## CoPd [P-6m2], uniaxial strain ∥ [11-20]: +1.2%
RPBE results
average DOS within approximately ±0.2 eV of the Fermi level: 0.995 states/eV per atom
Fermi velocity averaged over the Fermi surface: 3.385 10⁵ m/s
spin polarisation near the Fermi level: -73.17 %
largest on-site spin moment: 1.967 Bohr magnetons
observed: unstrained CoPd (phase not stated): ordered moment = 2 μB (for Co, neutron diffraction)

## MoReS2Se2 [P-6m2], (0001) biaxial strain, ε = +1%
rev-vdW-DF2 results
average DOS within approximately ±0.2 eV of the Fermi level: 0.461 states/eV per atom
energy difference ΔE with respect to the unstrained lattice: 1.989 meV atom⁻¹
half-trace of the in-plane stress tensor (compression negative): 1.560 GPa

## Hf3Co3GeSi2 [P-6], +6.75% shear strain between [11-20] and [0001]
DFT-PBEsol results
average DOS within approximately ±0.2 eV of the Fermi level: 0.676 states/eV per atom
largest on-site spin moment: 0.000 Bohr magnetons
energy difference ΔE with respect to the unstrained lattice: 26.75 meV atom⁻¹
shear stress component: 8.894 GPa

## ordered Sn0.5Ge0.5 [P63/mmc]
DFT-PBEsol results
remark: doubtful: it relaxed to a cell whose proportions differ from the given one's by over 8%
average DOS within approximately ±0.2 eV of the Fermi level: 0.535 states/eV per atom
ΔE relative to R-3m: 30.60 meV atom⁻¹

## SnTiS2Se2 [P2/m]
DFT (LDA) results
average DOS within approximately ±0.2 eV of the Fermi level: 0.275 states/eV per atom
isotropic shear modulus μ (Hill approximation): 23.64 GPa
VRH-averaged elastic modulus E: 61.25 GPa
ν_VRH: 0.295

## tungsten disulphide [P42/mnm]
DFT-PBE results
average DOS within approximately ±0.2 eV of the Fermi level: 0.530 states/eV per atom

## CuSiSb2 [P4/mmm]
DFT-PBEsol results
average DOS within approximately ±0.2 eV of the Fermi level: 0.499 states/eV per atom

## NaCd4As3 [R-3m]
DFT (r2SCAN) results
average DOS within approximately ±0.2 eV of the Fermi level: 0.023 states/eV per atom

## TiMoN2 [P63/mmc], at 16 GPa
DFT (LDA) results
average DOS within approximately ±0.2 eV of the Fermi level: 0.582 states/eV per atom

## tetragonal molybdenum monoboride
TPSS results
remark: doubtful: the average over energy may be far from the value at the Fermi level itself, and can even change the other way
average DOS within approximately ±0.2 eV of the Fermi level: 0.321 states/eV per atom

## Rb2PbCuBr6 [Fm-3m]
DFT (r2SCAN) results
remark: doubtful
average DOS within approximately ±0.2 eV of the Fermi level: 0.205 states/eV per atom

## Li3SeS2 [P4/mmm], at 5 GPa
DFT-PBEsol results
average DOS within approximately ±0.2 eV of the Fermi level: 0.267 states/eV per atom

## PdNi3Si4 [R3]
DFT (r2SCAN) results
average DOS within approximately ±0.2 eV of the Fermi level: 0.332 states/eV per atom

## MgLuIn3Ga3 [P-4m2]
PW91 results
average DOS within approximately ±0.2 eV of the Fermi level: 0.443 states/eV per atom

## corundum-type dimanganese trioxide
LAK results
average DOS within approximately ±0.2 eV of the Fermi level: 0.430 states/eV per atom
largest on-site spin moment: 3.766 Bohr magnetons
observed: Mn2O3 (Pbca): ordered moment = 3.1 μB (for Mn, 2 K, neutron powder diffraction)

## WTeO3Se3 [Cmm2]
DFT-PBE results
average DOS within approximately ±0.2 eV of the Fermi level: 0.604 states/eV per atom